Calculated properties

Within DFT-HSE06, Au2BaO4 (I4_1/a, no. 88) is found to have a computed band gap of 3.09 eV.

HHg2Mg3Pt2Rh2 (I4/mmm, no. 139) was studied in DFT-PBEsol, where its density equals 11.96 g/cm³, its energy above competing phases equals 111 meV/atom and its states at Fermi level equals 0.33 per eV per atom.

The (100) facet of F7GaSn (P2_1, no. 4) was studied in r²SCAN+rVV10, where its semilocal ionisation energy equals 11.81 eV and its semilocal electron affinity equals 7.73 eV.

Within DFT-r2SCAN, AgCdTi2 (P4mm, no. 99) is found to have a density of 7.34 g/cm³, an energy above competing phases of 7 meV/atom, a cohesive energy of 3.39 eV/atom and a states at Fermi level of 0.57 per eV per atom.

Within DFT-r2SCAN, HfN2Tm (P6_3/mmc, no. 194) (remark: 4f moments left out; the magnetic order is undecided) is found to have a net magnetic moment of 0.06 μB/atom.

CaTaN2 (R-3m) was studied in r²SCAN+rVV10, where its formation energy equals -1.51 eV/atom. Experiment gives CaTaN2 (R-3m) a formation enthalpy of -643.7 kJ/mol (powder, high-temperature oxide melt drop solution calorimetry).

Within DFT-r2SCAN, the (02-21) facet of GeLaO6ScSr (R3, no. 146) is found to have a surface energy of 1.27 J/m2.

Within G₀W₀@r²SCAN, aluminum nitride (AlN) (P4/nmm, no. 129) is found to have a computed band gap by G0W0 of 5.14 eV. When AlN (phase not stated) is measured, the band gap is 6.2 eV (298 K, second group's measurement, ±0.1 eV, optical absorption).

Within r²SCAN+rVV10, Al2GaIr3Sr (P4/nmm, no. 129) is found to have a volume of 17.6 Å³/atom.

CsLa3SnTe3 (Pmmn, no. 59) was studied in DFT-HSE06, where its computed band gap equals 0.15 eV.

Within r²SCAN+rVV10, BaMg2Pt (Cmcm, no. 63) is found to have a density of 6.00 g/cm³, an energy above competing phases of -19 meV/atom, a cohesive energy of 3.59 eV/atom and a states at Fermi level of 0.55 per eV per atom.

Within DFT-r2SCAN, Cd4Te5Zn (R3m, no. 160) is found to have an electronic permittivity by r2SCAN of 7.61.

Cu2LiPSe4 (I-4, no. 82) was studied in HSE06+D3, where its net magnetic moment equals 0.00 μB/atom.

Within the study of a defect (r²SCAN, against HSE06's band edges, with one trapped carrier's self-interaction removed), P_S in Cs3S4V (Pnma, no. 62) is found to have a defect's formation energy in mid-gap, under the growth that favours it of 1.07 eV.

Mo9S2 (I4/mmm, no. 139) was studied in r²SCAN+rVV10, where its computed band gap equals 0.00 eV.

MgCoGaO4 (Imma) was studied in DFT-r2SCAN, where its formation energy equals -2.09 eV/atom.

CoNbSi (Pnma, no. 62) was studied in DFT-r2SCAN, where its density equals 7.56 g/cm³, its cohesive energy equals 5.95 eV/atom and its states at Fermi level equals 0.25 per eV per atom.

OsSc2Si2 (C2/m, no. 12) was studied in DFT-r2SCAN, where its bulk modulus equals 136 GPa.

Au3CsGa4 (P4/mmm, no. 123) was studied in r²SCAN+rVV10, where its density equals 8.84 g/cm³, its energy above competing phases equals 78 meV/atom, its cohesive energy equals 3.26 eV/atom and its states at Fermi level equals 0.32 per eV per atom.

Within DFT-r2SCAN, Ni8Ru (I4/mmm, no. 139) is found to have a computed band gap of 0.00 eV.

Within DFT-r2SCAN, Fe9Co2Cu (P4/mmm) is found to have a computed band gap of 0.00 eV.

The (11-20) facet of Co2CuHfInSn2Ta2 (P3m1, no. 156) (nonmagnetic calculation) was studied in DFT-r2SCAN, where its work function equals 4.35 eV.

Within DFT-PBEsol, AuB4Ni5 (C2/m, no. 12) is found to have a formation energy of -0.26 eV/atom.

Within DFT-r2SCAN, MgN2Ti (Fdd2, no. 43) is found to have a shear modulus of 128 GPa and a Young's modulus of 307 GPa.

Within DFT-HSE06, Li12Mo5O24Po (P1, no. 1) is found to have a computed band gap of 3.81 eV.

Within DFT-r2SCAN, the (001) facet of CaSi2Th (C2/c, no. 15) is found to have an adsorption energy of whole N2 in r2SCAN of -1.08 eV.

CuHg2Ni11Ta6 (P4mm, no. 99) was studied in DFT-r2SCAN, where its computed band gap equals 0.00 eV.

Within DFT-r2SCAN, Ce2O6Th (Immm, no. 71) is found to have a volume of 13.8 Å³/atom.

Within DFT-r2SCAN, Mn3CoAs4 (P-3m1) is found to have a shear modulus of 50 GPa and a Young's modulus of 124 GPa.

Within DFT-r2SCAN, Mg3InTe4 (R-3m) is found to have a density of 5.30 g/cm³, an energy above competing phases of 98 meV/atom, a cohesive energy of 2.89 eV/atom and a states at Fermi level of 0.23 per eV per atom.

The (001) facet of Fe3Ge4RuZr4 (P-42m, no. 111) was studied in DFT-r2SCAN, where its work function equals 3.01 eV.

H_i in NiY (Cmcm, no. 63) was studied in DFT-r2SCAN, where its binding energy of one added H atom equals 0.54 eV, its volume that one added H atom takes up equals 2.8 Å³ and its change of the cell's net moment with one H atom added equals 0.00 μB.